DFT results

Formula  Symmetry  Case  lab value  Theory  Remark  Result
Nb4TiN5  I4/mmm  -0.5% biaxial strain parallel to (100)  -  r²SCAN  -  energy relative to the unstrained cell 0.804 meV/atom; mean in-plane stress, positive in tension -2.606 GPa
Al2B3N5  C2  (001) in-plane biaxial strain of +3%, no out-of-plane cell relaxation  -  GGA-PBEsol  -  mean electron mass 0.40 m_e
Mo3VS2Te6  Pmm2  -  -  DFT-LDA  doubtful  density of states within about 0.4 eV of the Fermi level 0.346 states/eV per atom
27R-SiC  R3m  -  SiC (3C, F-43m): smallest direct gap 6.0 eV (298 K)  HSE  -  calculated smallest direct gap 4.238 eV
Pt2GeSi  Pmn21  +2% biaxial strain parallel to (010)  -  r²SCAN+SOC  doubtful: it includes the strain energy of another functional's geometry  energy relative to the unstrained cell 6.045 meV/atom
AuHg3  Pm-3m  -  -  PBE+D3(BJ)  -  volume 21.2 Å³/atom
Hg2PbSe2Te  Immm  -  -  WC  -  energy of formation -0.29 eV/atom
PbMg2Se3  P-3m1  -  -  PET-OMat-S (machine-learned potential)  -  volume 23.8 Å³/atom
Ru4RhCo3  Pmm2  -  -  GGA-PBEsol  -  longest distance from Co to its first shell of neighbours 2.649 Å
double perovskite Ba2LaIrO6  R-3  +1.2% biaxial strain parallel to (0001)  -  GGA-PBE  -  volume 16.3 Å³/atom
monoclinic Y2O3  -  -  Y2O3 (Ia-3): Young's modulus 172 GPa (ceramic, 298 K), Poisson's ratio 0.3, longitudinal speed of sound 6.876 km/s (polycrystal, 99.99% dense, ultrasonic pulse-echo), transverse speed of sound 3.67 km/s (polycrystal, 99.99% dense, ultrasonic pulse-echo); Y2O3 (cubic, Ia-3): shear modulus 65.5 GPa (polycrystal, 298 K, resonance)  MACE-MPA-0 (machine-learned potential)  -  shear modulus (Hill average) 62.00 GPa; Young's modulus (Hill average) 162.6 GPa; energy relative to the Ia-3 structure 49.53 meV/atom; Poisson's ratio (Hill average) 0.311; longitudinal speed of sound in a polycrystal 6.528 km/s; transverse speed of sound in a polycrystal 3.417 km/s
BaPbSn2O6  I4mm  -  -  MS2  doubtful: it includes the strain energy of another functional's geometry  energy of formation -1.99 eV/atom
RuIn3  P42/mnm  +3.6% biaxial strain parallel to (001)  -  r²SCAN  -  volume 23.2 Å³/atom
CoPdSi2  Pmn21  -  -  MACE-MPA-0 (machine-learned potential)  without LO-TO splitting  top optical phonon 378 cm-1
fluorite-type Al2Cu  Fm-3m  under 20 GPa  -  PET-OMat-S (machine-learned potential)  without LO-TO splitting  top optical phonon 358 cm-1
NaSb  P4/mmm  -1% biaxial strain parallel to (001)  -  GGA-PBEsol  -  lowest optical phonon at the zone centre (negative if imaginary) 116.0 cm⁻¹